DFT results

HSE12s predicts that a (010)-oriented surface of Br5Na3Rb2 in #12 (8.9 Å film) has an ionization energy of 6.4 eV.
GGA-PBEsol predicts that Nb substituting for Si in orthorhombic ZnSiN2 in Pna21 (1 in 8) has a total spin moment per cell of 0.996 μ_B and a max. atomic spin moment m_s of 0.440 μ_B.
PET-OMat-S+D3(BJ) (machine-learned potential) predicts that Ag2I6Te in #162 (remark: without LO-TO splitting) has a maximum zone-center phonon frequency (no LO-TO splitting) of 150 cm⁻¹.
MACE-MPA-0 (machine-learned potential) predicts that VMo2CrN4 in P3m1 (remark: without LO-TO splitting) has a maximum zone-center phonon frequency (no LO-TO splitting) of 570 cm⁻¹.
TASK gives a neutral Ge-on-Sn antisite in HfSn2GeO8 in Immm (24-atom cell) a median optical excitation energy of 11.02 eV.
In the lab, ZnGeAs2 (I-42d) shows a volume of 22.40 Å³/atom (diffraction). HSEsol predicts that chalcopyrite ZnGeAs2 in I-42d has a volume of 22 Å³/atom.
r2SCAN meta-GGA gives SSe4Sr5 in #139 (remark: doubtful) a m_e* of 0.40 m_e.
BEEF-vdW gives a (010)-oriented surface of Au3In5Sb in #44 (13.9 Å film) an E_vac − E_F of 4.2 eV.